First-principles data

According to HSE06, α-V2O5 in Pmmn (+1.5% biaxial strain in the (100) plane) has a calculated Eg of 3.51 eV. As measured, unstrained V2O5 (Pmmn) has an optical gap of 2.31 eV (powder, diffuse reflectance). At the HSE06 level, tetragonal Hf₄ZnCu in No. 123 shows a density of electronic states g(E) within roughly 0.2 eV on either side of the Fermi level of 0.428 states/eV per atom. According to PBEsol, AuAg in Pmmn has a volume of 16.8 Å^3/atom. At the PBEsol level, tetragonal Ca₂BeN₂ in No. 139 (cell parameters taken from Sr₂BeN₂) (remark: doubtful) shows a relative permittivity εr (electronic contribution, averaged over directions) of 5.669 and a n_avg (long-wavelength limit, mean over directions) of 2.381.